At the PET-OMAD-S (machine-learned potential) level, Ca₂F₆Sr (No. 139) (-1.5% strain applied along the [100] axis) shows a mean atomic volume of 14 A^3/atom.
In experiments on GeTe (distorted rock salt, R3m), the band gap is 0.6 eV. At the r2SCAN level, orthorhombic germanium telluride shows a theoretical electronic band gap of 0.3 eV.
According to vdW-DF, In5SbAs4 (I-4m2) has an E_form of -0.2 eV atom⁻¹.
At the EAM (force field) level, Al₂CoCu (No. 123) shows a mean atomic volume of 13 A^3/atom.
At the PBEsol level, ordered Sc₀.₆Al₀.₄N (No. 12) shows a lattice parameter a of 10.07 angstrom, a lattice parameter b of 3.047 angstrom, a cell length c of 7.487 angstrom, a density of 4.265 g/cm^3, an average nearest-neighbor distance of 2.114 angstrom and an interaxial angle β in the conventional cell of 118.7 deg.
According to PBEsol, ordered W₀.₃₇₅Mo₀.₆₂₅ (No. 35) has a mean atomic volume of 15 A^3/atom.
At the r2SCAN level, HfTiNb2Si4 (Pm) shows a mean atomic volume of 16 A^3/atom.
At the PBEsol level, Hf₂O₆Th (No. 15) (lattice fixed to that of ThTi₂O₆) shows a highest zone-center phonon frequency of the computed cell of 798.7 1/cm.
According to PBEsol, NiAs-type titanium monosulfide (+1.5% strain applied along the [11-20] axis) has a near-Fermi-level density of states (DOS, window half-width ≈ 0.2 eV) of 0.556 states/eV per atom, an E_strain of 1.319 meV/atom and an applied uniaxial stress (σ > 0 for tension) of 2.433 GPa.
In the lab, HgS (F-43m) shows a volume of 25.05 Å³/atom (diffraction). At the PET-OMat-S (machine-learned potential) level, HgS (P63mc) shows a mean atomic volume of 27 A^3/atom.
At the PBEsol level, a free-standing 2D crystal of MoReS₄ (biaxial strain ε_∥ = +0.8%) shows an electron work function of 4.4 eV.
According to MACE-MPA-0 (machine-learned potential), WHfCN (R3m) has an elastic stiffness constant C44 of 143.5 GPa, a polycrystalline Poisson's ratio ν (Hill average) of 0.320, a v_L (polycrystal) of 5.451 km s⁻¹, an aggregate shear-wave velocity V_S of 2.807 km s⁻¹ and a θ_D^el of 420.1 K.
According to PBEsol, Co₃NiRuSi₁₀ (No. 8) (at a pressure of 8 GPa) has a mean atomic volume of 13 A^3/atom.
According to revPBE, AuBiHg₂ (No. 216) (remark: doubtful: the k-mesh, or the interpolation on it, may be too coarse) has a near-Fermi-level density of states (DOS, window half-width ≈ 0.2 eV) of 0.519 states/eV per atom and a mean Fermi speed of 7.846 10⁵ m/s.
At the PBEsol level, OsP₈Ru₃ (No. 12) shows a mean atomic volume of 14 A^3/atom.
Experimentally, unstrained AlCu (C2/m) has a volume of 14.03 Å³/atom (diffraction). At the PBEsol level, AlCu (No. 11) (+2% isotropic strain within the (010) plane) shows a mean atomic volume of 14 A^3/atom.
According to SevenNet-l3i5 (machine-learned potential), ordered HfSn₀.₅Si₀.₅O₄ (No. 119) (-2% isotropic strain within the (100) plane) has a mean atomic volume of 12 A^3/atom.
In the lab, MoN (hexagonal) shows a density of 9.18 g/cm³ (theoretical (full) density). At the PBEsol level, molybdenum mononitride (No. 194) shows a lattice parameter a of 2.831 angstrom, a cell length c of 11.31 angstrom, a density of 9.307 g/cm^3 and an average nearest-neighbor distance of 2.146 angstrom.
According to MACE-MPA-0 (machine-learned potential), Sc4InN5 (R-3m) has a lowest zone-center optical phonon frequency (negative if imaginary) of 88.85 1/cm.
According to PBEsol, a free-standing 2D crystal of CdCl₄Mn (biaxial strain ε_∥ = +1.2%) has an ionization energy of 6.3 eV.
When SiO2 (P3221) is measured, the volume is 12.56 Å³/atom (298 K, diffraction). According to r2SCAN, quartz (silica) (No. 154) has a mean atomic volume of 13 A^3/atom.
According to WC, MgZnCo2F10 (C2) has a theoretical electronic band gap of 0.3 eV.
According to PBEsol, TaW6 (Fmmm) has a near-Fermi-level density of states (DOS, window half-width ≈ 0.2 eV) of 0.385 states/eV per atom.
At the PBEsol level, ordered Hg₀.₅Cd₀.₅S₀.₅Se₀.₅ (No. 160) shows a density of 6.555 g/cm^3, an average nearest-neighbor distance of 2.570 angstrom, a lattice parameter a of 4.234 angstrom, a cell length c of 20.75 angstrom and an avg. NN distance at the Hg site (4 neighbors) of 2.612 angstrom.
Measurements on Co (P63/mmc) find a = 2.51, c = 4.1 Å (α, hcp) and a density of 8.92 g/cm³ (hexagonal). At the PBEsol level, alpha-cobalt (No. 194) shows a lattice parameter a of 2.458 angstrom, a cell length c of 3.967 angstrom, a density of 9.430 g/cm^3 and an average nearest-neighbor distance of 2.439 angstrom.
At the PBEsol level, GeNbSi₅W₂ (No. 8) shows a near-Fermi-level density of states (DOS, window half-width ≈ 0.2 eV) of 0.268 states/eV per atom.
In the lab, CuPd (Pm-3m) shows a band gap of 0 eV (metallic, no gap). According to revPBE, B2 CuPd has a theoretical electronic band gap of 0.0 eV.
According to PET-OMat-S (machine-learned potential), Cr₃Ge₂ (No. 187) has an elastic stiffness constant C44 of 57.48 GPa, a polycrystalline Poisson's ratio ν (Hill average) of 0.145, a v_L (polycrystal) of 4.749 km s⁻¹, an aggregate shear-wave velocity V_S of 3.061 km s⁻¹ and a θ_D^el of 413.5 K.
At the EAM (force field) level, CoCu (No. 129) (remark: without LO-TO splitting) shows a highest Γ-point phonon frequency of 300 1/cm.
At the MACE-MPA-0 (machine-learned potential) level, MgAl (Fd-3m) shows a mean atomic volume of 19 A^3/atom.
According to r2SCAN, NbO₆Pb₂Ru (No. 123) has a mean atomic volume of 13 A^3/atom.
According to PBEsol, CoSi₄Ti₃ (No. 6) has a mean atomic volume of 14 A^3/atom.